Calculated properties

Q: What does HISS give for Heusler NbRu<sub>2</sub>Al?
A: The lowest optical-branch frequency at the BZ center (negative for an imaginary mode) is 223.8 cm-1.

Q: What does DFT-PBEsol give for ordered Mg<sub>0.5</sub>Cd<sub>0.5</sub>S<sub>0.75</sub>Se<sub>0.25</sub> (space group Cm)?
A: The incompressibility is 57 GPa.

Task: estimate the LAK result for hcp Re (space group P6<sub>3</sub>/mmc).
Answer: N(E) within ~0.4 eV of E<sub>F</sub> 0.772 states/eV per atom

Task: estimate the DFT-HSE06 result for HfPtSi (hafnium platinum silicide) (space group F-43m) (+2% uniaxial strain along [001]).
Answer: calculated bandgap 1.75 eV

Task: estimate the r2SCAN+rVV10 result for NaHSe (space group I4mm).
Answer: ΔH<sub>f</sub> -0.64 eV atom⁻¹
In the lab, NaHSe (II, R-3m) shows a formation enthalpy of -27.8 kcal/mol.

Q: What does MACE-MPA-0 (machine-learned potential) give for CuAg2 (space group Fmmm) (remark: doubtful: the cells may differ in a second way, such as a distortion that only some of them made, so their differences needn't come from the stated change)?
A: The volume per atom is 16.0 Å^3/atom.

Q: What does HLE17 give for w-BN (space group P6<sub>3</sub>mc) (+2.25% shear strain between [11-20] and [1-100])?
A: The calculated minimum direct band gap is 9.227 eV.
In the lab, BN (hexagonal (layered), P63/mmc) shows a smallest direct gap of 6.42 eV (film, 300 K, photocurrent excitation spectroscopy).

Task: estimate the HISS result for intermetallic Sc<sub>3</sub>Ir<sub>2</sub>Tl (space group P4/mmm).
Answer: N(E) within ~0.4 eV of E<sub>F</sub> 0.244 states/eV per atom

Task: estimate the PET-OMat-S (machine-learned potential) result for intermetallic FeNi<sub>2</sub>Ag (space group R-3m).
Answer: incompressibility 146 GPa

Q: What does DD-r2SCANH give for sinoite (Si<sub>2</sub>N<sub>2</sub>O) (-1.6% biaxial strain in the (100) plane)?
A: The calculated bandgap is 8.32 eV.

Q: What does DFT-PBEsol give for Al<sub>4</sub>NAs<sub>3</sub> (space group Amm2)?
A: The lowest optical-branch frequency at the BZ center (negative for an imaginary mode) is 61.55 cm-1.

Q: What does rSCAN give for InSeS<sub>2</sub> (space group P1) (remark: doubtful: it includes the strain energy of another functional's geometry)?
A: The ΔH<sub>f</sub> is -0.37 eV atom⁻¹.

Q: What does DFT (LDA) give for BeCdGe<sub>2</sub>As<sub>4</sub> (space group I-4)?
A: The volume per atom is 21.6 Å^3/atom.

Task: estimate the DFT-r2SCAN result for ordered In<sub>0.6</sub>Ga<sub>0.2</sub>Al<sub>0.2</sub>Sb (space group R3m) (+4.5% shear strain between [0001] and [1-100]) (remark: without LO-TO splitting).
Answer: ω<sub>max</sub>(Γ) 313 cm-1

Task: estimate the DFT-HSE06 result for Mg<sub>2</sub>Zn<sub>2</sub>HfSnO<sub>8</sub> (space group C2/m).
Answer: electron effective mass m* 0.32 m₀

Q: What does DFT-PBEsol give for Ca<sub>3</sub>SiO<sub>5</sub> (space group P-43m) (on the lattice of Ca3GeO5) (remark: without LO-TO splitting)?
A: The ω<sub>max</sub>(Γ) is 873 cm-1.

Task: estimate the AM05 result for Ag<sub>5</sub>BiF<sub>8</sub> (silver bismuth fluoride) (space group C2/m).
Answer: calculated minimum direct band gap 1.392 eV

Q: What does vdW-DF3-opt1 give for MoGeSi (space group P-62m)?
A: The N(E) within ~0.2 eV of E<sub>F</sub> is 0.645 states/eV per atom.

Task: estimate the PET-OMat-S (machine-learned potential) result for Ag2ZnGeS2Se2 (space group Fmm2).
Answer: ΔH<sub>f</sub> -0.33 eV atom⁻¹

Task: estimate the DFT-r2SCAN result for NaLaSe<sub>2</sub> (sodium lanthanum selenide) (space group R-3m) (remark: without LO-TO splitting).
Answer: ω<sub>max</sub>(Γ) 181 cm-1

Q: What does MS-PBEl give for Mg2ZrTaN4 (space group P2/m) (remark: doubtful: it includes the strain energy of another functional's geometry)?
A: The ΔH<sub>f</sub> is -1.16 eV atom⁻¹.

Q: What does SevenNet-l3i5 (machine-learned potential) give for intermetallic HfCuNiAl (space group F-43m)?
A: The longitudinal sound speed in the polycrystalline material is 3.858 km s⁻¹, the transverse acoustic velocity v<sub>T</sub> in polycrystalline form is 1.341 km s⁻¹ and the Debye characteristic temperature from elastic data is 186.6 K.

Q: What does DFT-PBEsol give for NaBrF2 (space group P63/mmc) (-1% uniaxial strain along [0001])?
A: The static dielectric constant is 6.4.

Q: What does DSH give for AgNCO (space group P2<sub>1</sub>/m)?
A: The calculated bandgap is 5.73 eV.

Q: What does DFT-r2SCAN give for PdPtNi<sub>2</sub>GeSi (space group P4mm) (-1.6% uniaxial strain along [110])?
A: The lowest optical-branch frequency at the BZ center (negative for an imaginary mode) is 88.31 cm-1.

Task: estimate the PET-OMat-S (machine-learned potential) result for Zr<sub>2</sub>TaSi<sub>6</sub> (zirconium tantalum silicide) (space group C222).
Answer: ΔH<sub>f</sub> -0.49 eV atom⁻¹

Q: What does DFT-PBEsol give for ordered In<sub>0.5</sub>Ga<sub>0.25</sub>Al<sub>0.25</sub>Sb (space group Pmm2)?
A: The volume per atom is 31.7 Å^3/atom.

Task: estimate the r2SCAN+SOC result for ordered AlP<sub>0.4</sub>As<sub>0.2</sub>Sb<sub>0.4</sub> (space group I-4m2).
Answer: ΔH<sub>f</sub> -0.48 eV atom⁻¹

Q: What does DFT-PBEsol give for intermetallic CoRh<sub>2</sub>Au (space group I-4m2)?
A: The incompressibility is 224 GPa.

Task: estimate the r2SCAN+D3(BJ) result for N (space group P42/mnm) (remark: without LO-TO splitting).
Answer: ω<sub>max</sub>(Γ) 2414 cm-1
As measured, N2 (Pa-3) has a highest zone-centre phonon of 2328 cm⁻¹ (Raman).

Q: What does DFT-PBEsol give for Mg2CoZn2Ag (space group C2/m)?
A: The incompressibility is 98 GPa.

Q: What does BEEF-vdW give for CuAuHgSiSe4 (space group I-4)?
A: The highest Gamma-point phonon wavenumber of the calculated cell is 365.0 cm-1.